DFT results

At the PBEsol level, a neutral Cd vacancy (site 2 of 6) in ordered CdS0.5Se0.5 [P3m1] (36-atom supercell) shows a theoretical maximum bandgap in the neighbourhood of the Fermi energy of 0.680 eV and a theoretical highest occupied to lowest unoccupied eigenvalue gap of 0.000 eV.

At the PBE+D3(BJ) level, GaAlN2 [Cm] shows a theoretical maximum bandgap in the neighbourhood of the Fermi energy of 2.843 eV and a theoretical highest occupied to lowest unoccupied eigenvalue gap of 2.843 eV.

At the PBEsol level, Lu replacing Y (site 1 of 3) in LaY3O6 [P3m1] (substituted fraction x = 1/12) shows a theoretical maximum bandgap in the neighbourhood of the Fermi energy of 4.005 eV and a theoretical highest occupied to lowest unoccupied eigenvalue gap of 4.005 eV.

According to HSE06, ordered CuIn0.5Ga0.5O2 [P-3m1] has a theoretical maximum bandgap in the neighbourhood of the Fermi energy of 1.748 eV and a theoretical highest occupied to lowest unoccupied eigenvalue gap of 1.748 eV.

At the optB88-vdW level, Cl substituting for S (site 1 of 3) in Sn2S3Se [P3m1] (1 in 12) shows a theoretical maximum bandgap in the neighbourhood of the Fermi energy of 0.469 eV and a theoretical highest occupied to lowest unoccupied eigenvalue gap of 0.000 eV.

In experiments on undoped Si3N4 (amorphous), the band gap is 5.0 eV (298 K). According to PBE+D3(BJ), O substituting for N in willemite-II Si3N4 [I-43d] (12.5% O) has a theoretical maximum bandgap in the neighbourhood of the Fermi energy of 3.186 eV and a theoretical highest occupied to lowest unoccupied eigenvalue gap of 0.000 eV.

At the PBE level, a neutral P vacancy (site 3 of 6) in In3GaAl2P6 [P3m1] (36-atom supercell) (remark: doubtful: the moment doesn't fit the electron count, so bands are partly filled on this k-mesh) shows a theoretical maximum bandgap in the neighbourhood of the Fermi energy of 0.454 eV and a theoretical highest occupied to lowest unoccupied eigenvalue gap of 0.000 eV.

According to r2SCAN+rVV10, a neutral Mn vacancy in MnS [R-3m] (28-atom supercell) (remark: doubtful: the moment doesn't fit the electron count, so bands are partly filled on this k-mesh) has a theoretical maximum bandgap in the neighbourhood of the Fermi energy of 1.393 eV and a theoretical highest occupied to lowest unoccupied eigenvalue gap of 0.000 eV.

At the LDA level, Br substituting for S in Mo2SSe3 [P3m1] (1 in 4) shows a theoretical maximum bandgap in the neighbourhood of the Fermi energy of 0.507 eV and a theoretical highest occupied to lowest unoccupied eigenvalue gap of 0.000 eV.

According to HSE06, Cu replacing Cd (next to 4 S) in HgCd2S2Se [P3m1] (substituted fraction x = 1/8) has a theoretical maximum bandgap in the neighbourhood of the Fermi energy of 0.932 eV and a theoretical highest occupied to lowest unoccupied eigenvalue gap of 0.000 eV.

Experimentally, TiO2 (Pbcn) has an optical gap of 3.18 eV (nanostructure, roughly, taken as an indirect gap, at an unstated temperature, by EELS and diffuse reflectance, on a nanocrystalline powder). According to r2SCAN, TiO2-II [Pbcn] has a theoretical maximum bandgap in the neighbourhood of the Fermi energy of 3.094 eV and a theoretical highest occupied to lowest unoccupied eigenvalue gap of 3.094 eV.

According to r2SCAN, MnAs2O6 [P-31m] has a theoretical maximum bandgap in the neighbourhood of the Fermi energy of 1.009 eV and a theoretical highest occupied to lowest unoccupied eigenvalue gap of 1.009 eV.

At the HSE03 level, ordered Sn0.5Si0.5O2 [P-42_1m] shows a theoretical maximum bandgap in the neighbourhood of the Fermi energy of 3.615 eV and a theoretical highest occupied to lowest unoccupied eigenvalue gap of 3.615 eV.

Measurements on Mo0.5W0.5Se2 (monolayer, P63/mmc) find an optical gap of 1.57 eV (monolayer, 300 K, photoluminescence). According to r2SCAN+rVV10, a neutral Se vacancy (next to 3 Mo) in ordered Mo0.5W0.5Se2 [P-6m2] (24-atom supercell) has a theoretical maximum bandgap in the neighbourhood of the Fermi energy of 0.287 eV and a theoretical highest occupied to lowest unoccupied eigenvalue gap of 0.287 eV.

According to PBEsol, a sheet of SnO has a theoretical maximum bandgap in the neighbourhood of the Fermi energy of 2.991 eV and a theoretical highest occupied to lowest unoccupied eigenvalue gap of 2.991 eV.

According to HSEsol, a neutral Sn vacancy (site 1 of 2) in PbSn3O8 [Cmmm] (24-atom cell) (remark: doubtful) has a theoretical maximum bandgap in the neighbourhood of the Fermi energy of 0.569 eV.

In the lab, undoped GaSe (R3m) shows a band gap of 2.0 eV. At the LDA level, Bi substituting for Se (site 2 of 2) in gamma-GaSe [R3m] (1 in 14) shows a theoretical maximum bandgap in the neighbourhood of the Fermi energy of 0.248 eV and a theoretical highest occupied to lowest unoccupied eigenvalue gap of 0.000 eV.

According to rev-vdW-DF2, P substituting for Se (next to 2 Mo and 1 W) in WMoS3Se [Pm] (1 in 4) has a theoretical maximum bandgap in the neighbourhood of the Fermi energy of 0.436 eV and a theoretical highest occupied to lowest unoccupied eigenvalue gap of 0.000 eV.

According to LAK, HfGeSi4N8 [Pm] has a theoretical maximum bandgap in the neighbourhood of the Fermi energy of 3.632 eV and a theoretical highest occupied to lowest unoccupied eigenvalue gap of 3.632 eV.

According to r2SCAN, Ga replacing Ni in MnNiF4 [Cmmm] (substituted fraction x = 1/4) has a theoretical maximum bandgap in the neighbourhood of the Fermi energy of 1.780 eV and a theoretical highest occupied to lowest unoccupied eigenvalue gap of 0.000 eV.

At the PBE level, Se replacing Cl in Cu3TeS3Cl [Cm] ((11-20)-oriented, in-plane biaxial strain of +0.5%, 1 of 4 sites doped) shows a theoretical maximum bandgap in the neighbourhood of the Fermi energy of 0.577 eV and a theoretical highest occupied to lowest unoccupied eigenvalue gap of 0.000 eV.

When undoped AgCl (Fm-3m) is measured, the band gap is 3.3 eV (approximate). According to r2SCAN, Zn replacing Ag in rock-salt AgCl (substituted fraction x = 1/16) has a theoretical maximum bandgap in the neighbourhood of the Fermi energy of 1.391 eV and a theoretical highest occupied to lowest unoccupied eigenvalue gap of 0.000 eV.

Experiment gives undoped Cs2AgInBr6 (Fm-3m) an optical gap of 2.36 eV (powder, diffuse reflectance). At the r2SCAN level, a neutral Ag-on-In antisite in double perovskite Cs2AgInBr6 [Fm-3m] (40-atom cell) (remark: doubtful) shows a theoretical maximum bandgap in the neighbourhood of the Fermi energy of 0.641 eV.

According to PBEsol, a neutral Pt vacancy in NiPtF6 [R-3] (32-atom supercell) has a theoretical maximum bandgap in the neighbourhood of the Fermi energy of 0.274 eV and a theoretical highest occupied to lowest unoccupied eigenvalue gap of 0.000 eV.